First-principles data

crystal & space group & case & theory & remark & result & experiment \\
\hline
tungsten sulfoselenide (WSeS) & - & 2D sheet & PET-OMat-S (machine-learned potential) & - & maximum phonon frequency at Γ (simulation cell) 400.6 cm-1 & - \\
K4ZnP2 & R-3m, No. 166 & - & DFT-PBEsol & - & cell length a 5.580 Å; c lattice constant 25.93 Å & a = 5.664 Å (single crystal, single-crystal X-ray diffraction) \\
LaYSb2 & R-3m & (11-20) surface, 4.5 Å film & DFT-PBEsol & - & valence band maximum below the vacuum level 4.0 eV & - \\
Cs2AgBiF6 & Fm-3m, No. 225 & neutral vacant Cs site (VCs), 30-atom cell & DFT-HSE06 & doubtful: the k-mesh, or the interpolation on it, may be too coarse & calculated largest eigenvalue gap in the neighborhood of the Fermi level 4.084 eV & - \\
Ni2GeSi(010) surface & Pmn2_1, No. 31 & 15.7 Å film & DFT (LDA) & - & DOS near EF (about ±0.2 eV) 0.425 states/eV per atom & - \\
Ba2ScCAs(11-20) surface & P-6m2, No. 187 & 4.2 Å film & DFT-PBE & doubtful & workfunction 2.1 eV & - \\
PtCuAl3(11-20) surface & P3m1, No. 156 & 8.5 Å film & DFT-PBEsol & doubtful: it includes the strain energy of another functional's geometry & surface energy 1.4 J/m² & - \\
Mg5Pb & R32, No. 155 & neutral vacant Pb site (VPb), 24-atom cell & PBE+D3(BJ) & doubtful & DOS near EF (about ±0.4 eV) 0.449 states/eV per atom & - \\
Ag2NiSn(100) surface & P4/nmm, No. 129 & 8.4 Å film & DFT-PBEsol & - & surface energy 1.1 J/m² & - \\
YbTlSSe(11-20) surface & R3m, No. 160 & 8.4 Å film & DFT-PBE & 4f levels left out & valence band maximum below the vacuum level 5.0 eV & - \\
LiNbO3-type zinc metagermanate & R3c, No. 161 & - & DFT-PBE & - & atomic volume 10 Å3/atom & - \\
AlN & F-43m & As substituting for N, 1 in 16 & mBJ & - & calculated largest eigenvalue gap in the neighborhood of the Fermi level 2.676 eV; calculated HOMO-LUMO gap 2.676 eV & undoped AlN (zinc blende, F-43m): band gap = 5.34 eV (indirect) \\